First-principles data

| compound | space group | system | measured | method | remark | result |
|---|---|---|---|---|---|---|
| NbMoS4 | Pmmn, No. 59 | - | - | PBE+D3(BJ) | - | volume 17.9 Å³/atom |
| CuAg3In4S8 | Pm, No. 6 | - | - | DFT-PBE | doubtful: it includes the strain energy of another functional's geometry | enthalpy of mixing ΔH_mix from the Ama2 end members AgInS2 and CuInS2 9.092 meV atom⁻¹ |
| WMoSe4 | C2/m | sheet, 3 layers | bulk WMoSe4 (alloy, P63/mmc): smallest direct gap = 1.6 eV (80 K, reflectance) | PBE+D3(BJ) | - | calculated minimum direct energy gap 1.209 eV |
| Ga2AlP3 | P3m1 | (11-20) surface, 5.7 Å film | - | PW91 | doubtful: it includes the strain energy of another functional's geometry | surface energy 0.85 J/m2 |
| SnGeSeTe | Pm | sheet, 1 layer | - | r²SCAN+rVV10 | - | directional harmonic mean hole mass ⟨1/m_h*⟩⁻¹ 0.144 m_0 |
| hexagonal Na3Sb | P63/mmc | neutral O interstitial, 24-atom cell | Na3Sb (hexagonal, P63/mmc): band gap = 1.1 eV (n-type photocathode) | HSE06@PBE | - | calculated largest E_g near the Fermi energy 1.006 eV; calculated energy gap between occupied and unoccupied states 1.006 eV |
| B2NP | R3m, No. 160 | (11-20)-oriented surface, film thickness 5.8 Å | - | DFT (LDA) | doubtful: it includes the strain energy of another functional's geometry | surface energy 0.37 J/m2 |
| Mn2PtNi5 | P4/mmm, No. 123 | substitutional copper impurity at the nickel site (Cu_Ni) (next to 4 Mn and 8 Ni), with 20% copper | - | WC | - | DOS near E_F (about ±0.4 eV) 0.929 states/eV per atom; spin polarisation in the vicinity of the Fermi level 15.83 %; M_tot per cell 8.985 μ_B; largest atomic spin magnetic moment 3.314 μ_B |